* orthorhombic GaAl2N3 [Imm2, orthorhombic]: AM05 calculated minimum direct band gap 3.178 eV [experimental value: GaAl2N3 (alloy, P63mc): band gap 4.87 eV (film, optical transmittance and reflectance)]
* monoclinic InGaAl4N4P2 [Cm, monoclinic]: HSE12s atomic volume 14.2 A^3/atom
* Cd2HgS2Te [Imm2]: PBEsol softest optical mode frequency at q = 0 (negative if unstable) 29.04 1/cm
* orthorhombic HfTiC [Pmn2_1, orthorhombic]: HSE06 N(E) within ~0.2 eV of EF 0.423 states/eV per atom